At the HSE level, CaLiP7 (space group P213) shows a volume of 24.1 Å³ per atom.

According to r²SCAN+U, Fe4O5 (space group P1) has a formation energy of -1.51 eV per atom.

At the r²SCAN level, SrAcInO4 (space group C2/m) shows a calculated least direct gap of 3.15 eV.

At the DD-r²SCANH with spin-orbit coupling level, AlZn2CuTe4 (space group I-42m) shows a calculated band gap of 2.22 eV.

According to r²SCAN, CaAlO4B (space group Ccc2) has a formation energy of -3.14 eV per atom.

According to r²SCAN+U, MnCoSr2O6 (space group I4/mmm) has a formation energy of -2.19 eV per atom.

According to GGA-PBE, Lu4Ir7Ge6 (space group Im-3m) has a volume of 17.0 Å³ per atom.

According to r²SCAN, Hg2LaF7 (space group Imm2) has a magnetic moment of 0.00 μB per atom.

At the PBE+U level, Tc2MnBa3O9 (space group R-3m) shows a density of 6.33 g/cm³.

According to r²SCAN+rVV10, Cu2ZnSnS4 (space group Pc) has a density of 4.66 g/cm³, an energy above competing phases of 8 meV/atom and a cohesive energy of 3.78 eV/atom. In experiments on Cu2ZnSnS4 (kesterite, I-4), the density is 4.56 g/cm³.

At the HSEsol level, rock-salt SnSe (space group Fm-3m) shows a calculated band gap of 0.00 eV. When SnSe (orthorhombic layered (GeS type), Pnma) is measured, the band gap is 0.8 eV (single crystal, 300 K, optical reflectance).

At the r²SCAN level, hexagonal Cu5Yb shows a density of 9.39 g/cm³, an energy above competing phases of -39 meV/atom, a cohesive energy of 3.75 eV/atom and a states at Fermi level of 0.64 per eV per atom.

At the r²SCAN+U level, RuNiOF7 (space group C2/m) shows a formation energy of -1.87 eV per atom.

At the r²SCAN level, Mn2AuGe (space group P4/mmm) shows a formation energy of -0.15 eV per atom.

According to GGA-PBEsol, Al2Ru (space group I4/mmm) has a volume of 13.7 Å³ per atom.

At the r²SCAN level, Be3ZnRbF9 (space group P-6c2) shows a volume of 13.3 Å³ per atom.

According to r²SCAN+rVV10, Cr2Te2I (space group Pnma) has a largest atomic moment of 3.58 μB, a magnetisation of 0.60 T, a size of the spin polarisation at Fermi level of 100 % and a lead of parallel spins over the best other order of 27 meV per magnetic atom.

At the r²SCAN level, Sn3PdSr (space group I4mm) shows a volume of 26.3 Å³ per atom. Experiment gives it a volume of 25.77 Å³/atom (diffraction).

At the r²SCAN+D4 level, aluminum oxyfluoride (space group Pmmn) (orbitals: Al F O) shows an exfoliation energy of 19.7 meV/Å², a share of Al s at the top of a free layer's filled states of 0.0 %, a share of Al p at the top of a free layer's filled states of 0.0 %, a share of F s at the top of a free layer's filled states of 0.0 %, a share of F p at the top of a free layer's filled states of 1 % and a share of O s at the top of a free layer's filled states of 0.0 %.

At the HSE level, NaSnTeI (space group P4/nmm) shows a calculated band gap of 0.69 eV.

At the GGA-PBE level, Nd2CaS2F4 (space group I4/mmm) shows a formation energy of -3.30 eV per atom.

According to r²SCAN, calcite-type gallium borate has a shear modulus of 117 GPa and a Young's modulus of 297 GPa.

At the r²SCAN+U+rVV10 level, K2LiVCl6 (space group C2/m) shows a magnetic moment of 0.00 μB per atom.

At the r²SCAN level, sodium tricyanomethanide (space group R-3c) shows a volume of 14.0 Å³ per atom.

At the r²SCAN level, MgAgCsI4 (space group I222) shows a formation energy of -1.14 eV per atom.

At the r²SCAN level, L12 Au3Cu shows a volume of 16.1 Å³ per atom. Experiment gives it a volume of 17.07 Å³/atom (diffraction).

According to r²SCAN+rVV10, Mn2CsPO (space group I4mm) has a magnetic moment of 0.00 μB per atom.

At the r²SCAN level, TaRhHg2O6 (space group C2/m) shows a formation energy of -1.40 eV per atom.

At the r²SCAN level, Os3RuMn (space group Pmma) shows a volume of 13.8 Å³ per atom.

According to r²SCAN+rVV10, InLiBr2 (space group I4/mcm) has a density of 4.44 g/cm³, an energy above competing phases of 36 meV/atom and a cohesive energy of 3.01 eV/atom.

According to r²SCAN+U, CrAgCs2Cl6 (space group P-3m1) has a density of 3.60 g/cm³ and an energy above competing phases of 0 meV/atom.

At the r²SCAN level, GaIrLi2 (space group R-3m) shows a density of 8.58 g/cm³, a cohesive energy of 3.66 eV/atom and a states at Fermi level of 0.25 per eV per atom.